DFT results

zirconium germanide ZrGe3, film with its surfaces parallel to the (001) planes, roughly 10 Å in thickness, outermost Zr sites occupied by Sc | DFT-PBEsol | average nearest-neighbor distance: 2.578 Å | distance between the outermost atomic planes: 7.800 Å | first-neighbor distance from a substitutional site to the film's host atoms: 2.753 Å
ordered Si0.5Sn0.5 in P1, point defect Sb_Sn (next to 2 Si and 2 Sn), 1 in every 16 substituted | MACE-MPA-0 (machine-learned potential) | ΔE_sub: 0.09 eV
platinum silicide Pt2Si3 in P63/mmc, point defect Rh_Si (6-fold site), x_Rh = 16.7% | DFT (r2SCAN) | density of states within about 0.4 eV of the Fermi energy: 0.370 states/eV per atom
palladium telluride Pd20Te7 in R-3 | r2SCAN+SOC | density of states within about 0.4 eV of the Fermi energy: 0.435 states/eV per atom
β-trilithium phosphate, point defect Br_O (site 3 of 3), 1 in every 16 substituted | DD-r2SCANH (remark: doubtful) | computed max. energy gap near EF: 4.670 eV [measured: undoped Li3PO4 (Pnma): optical gap = 8.16 eV (single crystal, 293 K, optical absorption edge at K = 100 cm-1)]
La5YIn6 intermetallic in C2/m, point defect V_La[0] (site 1 of 3), 24-atom host supercell | DFT (r2SCAN) (remark: doubtful: the result may have an error that comes from the set-up or the analysis) | mean radial displacement of the defect's first coordination shell (positive outward): -0.209 Å
scandium(III) telluride(010) in Immm, d_slab = 8.7 Å | DFT-PBEsol | E_surf: 0.36 J m-2
TlGeVCl6 in P312, point defect v_Cl[0], 27-atom host supercell | hybrid DFT (HSE06) (remark: doubtful) | computed max. energy gap near EF: 1.084 eV
Pb4CdTe5 in C2/m | MACE-MPA-0 (machine-learned potential) | formation energy: -0.41 eV per atom
ZrTa5Mo6 intermetallic in Immm, (001) slab, d_slab = 20.4 Å | DFT (r2SCAN) | E_surf: 2.86 J m-2
potassium silver titanium selenide K2Ag2TiSe4 in C222, point defect Se_Ag[0] (site 2 of 2), 36-atom host supercell | DFT (r2SCAN) | mean radial displacement of the defect's first coordination shell (positive outward): 0.193 Å | maximum displacement of a host atom from its unrelaxed position: 0.356 Å
thallium tin trichloride in R3c, point defect Ga_Sn, 1 in every 6 substituted | DFT (LDA) (remark: doubtful: the moment doesn't fit the electron count, so bands are partly filled on this k-mesh) | computed max. energy gap near EF: 0.810 eV | computed HOMO-LUMO energy gap ΔEHL: 0.000 eV
TiPtSe4 in C2/m, sheet, 3 layers | optB86b-vdW | ionization potential: 5.47 eV
Cs2TiBr5I(100) in I4mm, d_slab = 3.8 Å | hybrid DFT (HSE06) | computed lowest direct bandgap: 2.606 eV
copper cadmium indium selenide CuCd2InSe4 in Cm, (010) slab, d_slab = 10.5 Å | DFT (r2SCAN) | ionization potential: 5.01 eV
In4AlP2As3 in Imm2, point defect As_In[0] (site 3 of 4), 30-atom host supercell | hybrid DFT (HSE06) | computed max. energy gap near EF: 0.768 eV | computed HOMO-LUMO energy gap ΔEHL: 0.768 eV
In3Al2Ga2P2As5 in Cm | DFT (r2SCAN) | bulk modulus B: 69 GPa
MoAl5 intermetallic in R-3c, point defect Au_Mo, 1 in every 8 substituted | PET-OMat-S (machine-learned potential) | ΔE_sub: 1.83 eV
Ti6V2CN3 in Cm, Zr substituting for Ti (site 1 of 6), 1 in 18 | r2SCAN+rVV10 | density of states within about 0.4 eV of the Fermi energy: 0.600 states/eV per atom
TaTi3Mo2Pt2 intermetallic in I4mm | PET-OMAD-S (machine-learned potential) | arithmetic mean of the Voigt and Reuss shear moduli: 63.64 GPa | E_VRH: 172.0 GPa | highest phonon frequency at q = 0 for the cell used in the calculation: 297.4 1/cm | ΔE_mix vs. P4/mmm Ti2MoPt and P4/mmm Ta2MoPt: -8.925 meV per atom | ν_VRH: 0.351 | vL (polycrystal): 4.793 km s⁻¹
barium uranium copper sulfide Ba2UCu2S5 in C2/m, point defect U_Cu[0], 30-atom host supercell | DFT-PBEsol | mean radial displacement of the defect's first coordination shell (positive outward): 0.195 Å | maximum displacement of a host atom from its unrelaxed position: 0.358 Å
CdSnS2 in P63mc, (11-20) surface, 10.2 Å film | DFT-PBEsol | computed band gap: 1.37 eV
Hf2Ti2CrN4 in Cm | DFT (r2SCAN) | density: 9.146 g/cm3 | average nearest-neighbor distance: 2.079 Å | a: 9.607 Å | unit-cell parameter b: 4.407 Å | cell parameter along the c axis: 6.785 Å | angle β between the conventional lattice vectors a and c: 134.9 degrees
Zr4N3 in C2/m | DFT (r2SCAN) | density of states within about 0.4 eV of the Fermi energy: 0.364 states/eV per atom